SnSiO4 (Cmmm) was studied in DFT (PBEsol) (remark: without LO-TO splitting), where its ω_max(Γ) equals 826 1/cm.
Within DFT (r2SCAN), Pt2CdZn (P4/mmm) (remark: without LO-TO splitting) is found to have an ω_max(Γ) of 209 1/cm.
SiSn (Pmma) (-1% uniaxial strain along [010]) was studied in MACE-MPA-0 (machine-learned potential) (remark: without LO-TO splitting), where its ω_max(Γ) equals 381 1/cm.
Within MACE-MPA-0 (machine-learned potential), rhombohedral Mg₂Mn₃AlSe₈ (R3̄m) (remark: without LO-TO splitting) is found to have an ω_max(Γ) of 300 1/cm.
Within MACE-MPA-0 (machine-learned potential), rhombohedral Mg₂InGa₃O₈ (R3̄m) (remark: without LO-TO splitting) is found to have an ω_max(Γ) of 632 1/cm.
stannite-type Cu₂ZnGeTe₄ was studied in DFT (LDA) (remark: without LO-TO splitting), where its ω_max(Γ) equals 224 1/cm.
Within DFT (r2SCAN), orthorhombic YGa₂N₃ (Immm) (remark: without LO-TO splitting) is found to have an ω_max(Γ) of 613 1/cm.
monoclinic Au₄N₃Br₃ (C2) was studied in DFT (PBE) (remark: without LO-TO splitting), where its ω_max(Γ) equals 561 1/cm.
NaSr2SiI (P4mm) (+4.5% shear strain between [100] and [001]) was studied in vdW-DF-C09 (remark: without LO-TO splitting), where its ω_max(Γ) equals 324 1/cm.
As measured, CdCO3 (R-3c) has a highest zone-centre phonon of 1393 cm⁻¹ (powder, Raman at ambient conditions). Within PBEsol+D3(BJ)-ATM, otavite (cadmium carbonate) (R3̄c) (remark: without LO-TO splitting) is found to have an ω_max(Γ) of 1393 1/cm.
K2HF (P4/mmm) (+1% biaxial strain in the (110) plane) was studied in DFT (PBEsol) (remark: without LO-TO splitting), where its ω_max(Γ) equals 628 1/cm.
Within SevenNet-l3i5 (machine-learned potential), trigonal Ti₃Nb₃Al₂C₄ (P3̄m1) (remark: without LO-TO splitting) is found to have an ω_max(Γ) of 662 1/cm.
Within PET-OMAD-S (machine-learned potential), orthorhombic SrHfPt₂ (Amm2) (remark: without LO-TO splitting) is found to have an ω_max(Γ) of 177 1/cm.
Sb6AlP4As3 (R3m) was studied in MACE-MPA-0 (machine-learned potential) (remark: without LO-TO splitting), where its ω_max(Γ) equals 400 1/cm.
In experiments on unstrained ZnSe (zincblende, F-43m), the highest zone-centre phonon is 207 cm⁻¹ (Raman scattering). wurtzite zinc selenide (P6₃mc) (-1.2% (101̄0) biaxial strain) was studied in DFT (PBE) (remark: without LO-TO splitting), where its ω_max(Γ) equals 210 1/cm.
Within MACE-MPA-0 (machine-learned potential), Ga7AlN2As6 (R3m) (remark: without LO-TO splitting) is found to have an ω_max(Γ) of 550 1/cm.
A sheet of MoTe2 (+2.4% uniaxial strain along a shortest lattice vector) was studied in MACE-MPA-0 (machine-learned potential) (remark: without LO-TO splitting), where its ω_max(Γ) equals 266 1/cm.
Within PW91, tetragonal Mg₂CdZnO₄ (P4/mmm) (-1% (100) biaxial strain) (remark: without LO-TO splitting) is found to have an ω_max(Γ) of 570 1/cm.
hexagonal Ni₂SeS (P6̄m2) was studied in DFT (PBEsol) (remark: without LO-TO splitting), where its ω_max(Γ) equals 243 1/cm.
Ge3C (P2/m) was studied in PET-OMat-S (machine-learned potential) (remark: without LO-TO splitting), where its ω_max(Γ) equals 867 1/cm.
Within SevenNet-0 (machine-learned potential), rhombohedral LiAgTaNbO₆ (R3) (remark: without LO-TO splitting) is found to have an ω_max(Γ) of 876 1/cm.
Experiment gives Sb (R-3m) a highest zone-centre phonon of 150 cm⁻¹ (at room temperature, by Raman spectroscopy, on crystalline antimony of 99.999% purity). A7 antimony (at 1.5 GPa) was studied in DFT (PBEsol) (remark: without LO-TO splitting), where its ω_max(Γ) equals 133 1/cm.
Within MACE-MPA-0 (machine-learned potential), trigonal Au₄In₂Pd₃Sb₃ (P3m1) (remark: without LO-TO splitting) is found to have an ω_max(Γ) of 164 1/cm.
hexagonal GaBNP (P6̄m2) (+1% (0001) biaxial strain) was studied in PBE+D3(BJ) (remark: without LO-TO splitting), where its ω_max(Γ) equals 929 1/cm.